r²SCAN gives ZrTiO4 (space group P4/mmm) a calculated band gap of 1.71 eV. Measurements on ZrTiO4 (alloy, Pbcn) find a band gap of 3.65 eV (diffuse reflectance at room temperature).

PBE0@PBE predicts that AgH4YO4 (space group P2/m) has a calculated smallest direct gap of 4.275 eV.

PBEsol predicts that AsB3O6 (space group C2) (+1% uniaxial strain parallel to [001]) has a volume of 11.0 Å³ per atom.

PBE predicts that a sheet of HfSe2 (+2.4% uniaxial strain in its plane, at right angles to a shortest lattice vector, other dimensions held) has an ionization potential of 5.80 eV.

r²SCAN gives pyrite-type PtSb2 (space group Pa-3) (+3% biaxial strain in the (001) plane) a volume of 24.0 Å³ per atom. Measurements on unstrained PtSb2 (Pa-3) find a volume of 22.28 Å³/atom (diffraction).

rev-vdW-DF2 gives YSc2N3 (space group Immm) (at a pressure of 2 GPa) a volume of 12.4 Å³ per atom.

PBE+D3(BJ) predicts that HfSn3S2Se6 (space group P3m1) (+0.8% (0001) biaxial strain) (remark: doubtful) has a hole mass (harmonic mean over directions) of 0.581 m_e.

PBE gives KCrH3 (space group Pm-3m) a volume of 11.9 Å³ per atom.

HSE06@PBE predicts that MgZnGe2O6 (space group R3) (-0.8% uniaxial strain along [11-20]) has a calculated band gap of 4.86 eV.

PBEsol gives LiBiV2O7 (space group C2) an energy of formation of -2.16 eV per atom.

LDA predicts that NaAu3S2 (space group Fd-3m) has a lowest optical phonon at the zone centre (negative if imaginary) of -37.38 cm⁻¹.

PBE predicts that Li2PtSb (space group F-43m) has a bulk modulus of 79 GPa.

PBE predicts that LaCu2 (space group P6/mmm) (at 2 GPa) (remark: without LO-TO splitting) has a top optical phonon of 187 cm⁻¹.

PBEsol predicts that MgS (space group P63mc) has a volume of 22.5 Å³ per atom. Experimentally, MgS (Fm-3m) has a volume of 17.61 Å³/atom (diffraction).

MACE-MPA-0 (machine-learned potential) gives GeSb2O6 (space group P-31m) a shear modulus (Hill average) of 43.79 GPa, a Young's modulus (Hill average) of 112.4 GPa, an elastic constant C11 of 210.0 GPa, an elastic constant C12 of 93.25 GPa, an elastic constant C13 of 43.56 GPa and an elastic constant C33 of 90.29 GPa.

PBE predicts that NaMnO2 (space group P-1) (+0.5% uniaxial strain along [001]) has a net moment of 0.00 μB per atom.

MEAM (force field) predicts that MnCo4Ni3 (space group P-4m2) (-3% biaxial strain in the (100) plane) has a volume of 10.9 Å³ per atom.

SevenNet-l3i5 (machine-learned potential) gives Bi4PO4I (space group C2/m) (+1% (010) biaxial strain) an energy relative to the unstrained cell of 1.038 meV/atom and a mean in-plane stress, positive in tension of 0.799 GPa.

PBE+D3(BJ) gives Zr2TiMoSe8 (space group P2/m) (-4.5% uniaxial strain parallel to [010]) a longest distance from Se to its first shell of neighbours of 2.674 Å and a mean transverse strain of 0.960 %.

HSE06 gives Ba2SrZr3O9 (space group P4/mmm) a calculated band gap of 4.67 eV.

r²SCAN predicts that GeSn2N4 (space group Pm) has a mean electron mass of 0.16 electron masses.

LDA gives Mn3Ag2Cu5 (space group P4/mmm) (+0.8% biaxial strain in the (001) plane) a density of states within about 0.2 eV of the Fermi level of 0.661 states/eV per atom, a spin polarisation near the Fermi level of -58.46 % and a largest spin moment on one atom of 3.188 μB.

PET-OMat-S (machine-learned potential) predicts that ScGaN2 (space group P-6m2) has an energy of formation of -0.99 eV per atom.

HSE06 gives K5Cd2As3 (space group I4/mmm) a calculated band gap of 0.19 eV.